Calculated properties

Formula, Symmetry, Case, Functional, Remark, Result, lab value
o-Fe7C3, Pnma, -, HSEsol, -, a-axis lattice constant 4.249 Å; b lattice parameter 7.071 Å; lattice constant c 12.306 Å, "a = 4.537, b = 6.892, c = 11.913 Å (diffraction, on the paper's own axes)"
CuMnO2, C2/m, -, "RPBE, Reuss's bound, as under hydrostatic pressure", -, B0 62 GPa, "bulk modulus 116 GPa (monoclinic distorted delafossite, powder, synchrotron XRD in diamond anvil cell)"
perovskite potassium cobalt fluoride, -, -, LDA, -, m_spin(Co) 2.37 μB, "ordered moment 3.3 μB (perovskite, for Co)"
1T-zirconium diselenide, -, -, revPBE, it relaxed far from the starting structure; without LO-TO splitting, highest optical phonon frequency at Γ 242 cm^-1, -
KV2O4(IO3)3, Ima2, -, RPBE, it relaxed far from the starting structure, a-axis lattice constant 13.274 Å; b lattice parameter 15.520 Å; lattice constant c 8.941 Å, "a = 14.136, b = 10.201, c = 8.064 Å (293 K, diffraction, on the paper's own axes)"
rock salt rubidium chloride, Fm-3m, on the r2SCAN+rVV10 structure, r²SCAN+rVV10 with independent particles and r²SCAN+rVV10's gap, -, ε∞ 2.48, "electronic permittivity 2.19 (NaCl structure, square of refractive index)"
cooperite (platinum(II) sulfide), -, -, HSEsol, -, a-axis lattice constant 3.472 Å; lattice constant c 6.033 Å, "a = 3.47, c = 6.11 Å (cooperite, 298 K, X-ray diffraction)"
K3NaSn3Se8, P4/nbm, on the r2SCAN+rVV10 structure, PBE0, -, calculated band gap 3.07 eV, K3NaSn3Se8 (tetragonal): band gap 2.2 eV